DFT results

Within LDA, cubic MnSrBaSbO$_{6}$ (No. 216) is found to have a net magnetic moment μ of 0.40 Bohr magnetons per atom.
monoclinic PtMo$_{3}$S$_{7}$Te (No. 6) (-2.4% uniaxial strain along [100]) was studied in rev-vdW-DF2 (remark: doubtful: the average over energy may be far from the value at the Fermi level itself, and can even change the other way), where its average DOS within approximately ±0.4 eV of the Fermi level equals 0.162 states/eV per atom.
Within rev-vdW-DF2, hexagonal HfS$_{2}$ (No. 194) is found to have a formation energy per atom of -1.51 eV/atom.
tetragonal IrCo$_{7}$Ti$_{8}$ (No. 139) was studied in PBEsol+DMFT, where its long-time d-shell moment in the paramagnet (maximum over sites) equals 0.703 μB, its max. instantaneous d moment equals 1.619 μB and its quasiparticle mass enhancement 1/Z equals 1.759.
cubic Sc$_{3}$GeN (No. 221) was studied in PBEsol (remark: without LO-TO splitting), where its top zone-centre optical mode equals 556 1/cm.
rhombohedral WScMg$_{2}$O$_{6}$ (No. 146) (R3 order with 25% unlike pairs) was studied in SOGGA, where its average DOS within approximately ±0.4 eV of the Fermi level equals 0.602 states/eV per atom.
rhombohedral Sn$_{3}$CdSe$_{4}$ (No. 166) (R3m order with 25% unlike pairs) was studied in MACE-MPA-0 (machine-learned potential), where its Debye temperature derived from elastic moduli equals 186.0 K.
Within HSE06, Sc₄AsTeSeS (Imma) (Imma order with 50% unlike pairs) is found to have an average DOS within approximately ±0.4 eV of the Fermi level of 0.365 states/eV per atom.
Within PBEsol, cubic AlRuNbMg (No. 216) is found to have a volume of 15.3 Å³/atom.
Within r2SCAN, tetragonal SnBa$_{2}$GeO$_{6}$ (No. 123) (on the lattice of Ba2SnPbO6) is found to have an average DOS within approximately ±0.2 eV of the Fermi level of 0.257 states/eV per atom.
monoclinic Mo$_{3}$S$_{4}$Se$_{2}$ (No. 8) was studied in HSE06+D3, where its calculated direct gap E$_{g}$,dir equals 1.915 eV.
AlB2-type NbB$_{2}$ was studied in PET-OMat-S (machine-learned potential), where its C$_{44}$ equals 214.6 GPa, its Poisson's ratio (Hill) equals 0.193, its longitudinal wave velocity of the polycrystalline aggregate equals 8.871 km s⁻¹, its transverse sound velocity v$_{t}$ of the polycrystalline aggregate equals 5.471 km s⁻¹ and its Debye temperature derived from elastic moduli equals 853.0 K. As measured, it has a Debye temperature of 846 K (polycrystal, calorimetric, low-temperature specific heat).